Computed values

Within MACE-MPA-0 (machine-learned potential), HfGeSi4Sb8 (I-4, #82) is found to have a ΔE_f of 0.3 eV per atom.
Within DFT-r2SCAN, IrCu (P-6m2, #187) is found to have a ΔE_f of 0.1 eV per atom.
Within PET-OMat-S (machine-learned potential), Mo3PdPt2Si3 (P3m1, #156) is found to have a ΔE_f of 0.0 eV per atom.
monoclinic NiP2 (C2/c) was studied in DFT-PBE (remark: doubtful: it includes the strain energy of another functional's geometry), where its ΔE_f equals -0.4 eV per atom. As measured, it has a formation enthalpy of -129.3 kJ/mol, or -0.4467 eV/atom (298 K, relative to white phosphorus).
Within DFT (LDA), Ti3AlN4 (P3m1, #156) (remark: doubtful: it includes the strain energy of another functional's geometry) is found to have a ΔE_f of -1.6 eV per atom.
PdNiGe2 (P21/m, #11) was studied in DFT (LDA), where its ΔE_f equals -0.4 eV per atom.
Within SevenNet-0 (machine-learned potential), Sc2V (P-6m2, #187) is found to have a ΔE_f of 0.3 eV per atom.
Mo4SeS (P-3m1) was studied in DFT (LDA) (remark: doubtful: it includes the strain energy of another functional's geometry), where its ΔE_f equals 0.0 eV per atom.
Within PET-OMAD-S (machine-learned potential), ordered TaAs0.5P0.5 (Imm2, #44) is found to have a ΔE_f of -0.8 eV per atom.
Sr3HfVO7 (I4mm, #107) was studied in DFT-PBE, where its ΔE_f equals -3.0 eV per atom.
ordered GaP0.25As0.5Sb0.25 (Pm, #6) was studied in PET-MAD-S 1.6 (machine-learned potential), where its ΔE_f equals -0.4 eV per atom.
Cu4As2Se (P-6m2, #187) was studied in MACE-MPA-0 (machine-learned potential), where its ΔE_f equals 0.2 eV per atom.
YSc2InN4 (P2/m) was studied in PET-MAD-S 1.6 (machine-learned potential), where its ΔE_f equals -1.6 eV per atom.
Within PBE+D3(BJ), BiSb3Se3Te3 (R3m, #160) is found to have a ΔE_f of -0.2 eV per atom.
InGaPAs (I212121) was studied in PBE+D3(BJ), where its ΔE_f equals -0.3 eV per atom.
Within DFT (LDA), GaAlO3 (R-3c, #167) (remark: doubtful: it includes the strain energy of another functional's geometry) is found to have a ΔE_f of -2.7 eV per atom.
Sn6CSi3 (Cm, #8) was studied in LAK (remark: doubtful: it includes the strain energy of another functional's geometry), where its ΔE_f equals 0.5 eV per atom.
Sr2AuN (Cmcm, #63) was studied in PET-MAD-S 1.6 (machine-learned potential), where its ΔE_f equals -0.8 eV per atom.
MnFe2Ir4Ni5 (Pmmm) was studied in DFT-PBEsol, where its ΔE_f equals -0.1 eV per atom.
Within DFT-r2SCAN, Sc3Ga3AlN7 (Cm) is found to have a ΔE_f of -1.2 eV per atom.
Within LAK, La2FeAlO6 (P4/mmm) (remark: doubtful: it includes the strain energy of another functional's geometry) is found to have a ΔE_f of -3.1 eV per atom.
Within DFT-PBEsol, Pb2TiSnO6 (P4/mmm, #123) is found to have a ΔE_f of -1.9 eV per atom.
AlGa3N2Sb2 (Cm) was studied in DFT-PBE (remark: doubtful: it includes the strain energy of another functional's geometry), where its ΔE_f equals -0.1 eV per atom.
Within optB88-vdW, HgPdSi2 (Cmcm) is found to have a ΔE_f of 0.1 eV per atom.
Within AM05, La2RuTiO6 (Fm-3m, #225) (remark: doubtful: it includes the strain energy of another functional's geometry) is found to have a ΔE_f of -2.8 eV per atom.
Ga5AlNAs5 (Pm, #6) was studied in DFT-PBE, where its ΔE_f equals -0.3 eV per atom.
Within PBEsol+D3(BJ), ZnC2Se2 (Pc, #7) (remark: doubtful: it includes the strain energy of another functional's geometry) is found to have a ΔE_f of 0.8 eV per atom.
NiSi (P63/mmc, #194) (started as wurtzite) was studied in BLYP, where its ΔE_f equals 0.0 eV per atom. In the lab, NiSi (Pnma) shows a formation enthalpy of -20.5 kcal/mol, or -0.444 eV/atom (298 K).
CsI3 (I4/mmm) was studied in MACE-MPA-0 (machine-learned potential) (remark: doubtful: it relaxed to a cell whose proportions differ from the given one's by over 8%), where its ΔE_f equals -0.8 eV per atom. Experimentally, CsI3 (Pnma) has a formation enthalpy of -361.9 kJ/mol (298.15 K, National Bureau of Standards evaluation of measurements).
HfZr2VTe8 (P3m1, #156) was studied in rev-vdW-DF2, where its ΔE_f equals -0.7 eV per atom.
Cu2MgSi2O6 (R-3) was studied in DFT-PBE, where its ΔE_f equals -1.8 eV per atom.
pyrite-type HInO2 (started as Pa-3) was studied in DFT (LDA), where its ΔE_f equals -1.7 eV per atom.